First-principles data

Formula, Space group, System, Functional, Volume per atom [Å3/atom], measured
zinc telluride, #181, -3% biaxial strain in the (10-10) plane, SG4, 24.1, unstrained ZnTe (F-43m): volume 28.22 Å³/atom (diffraction)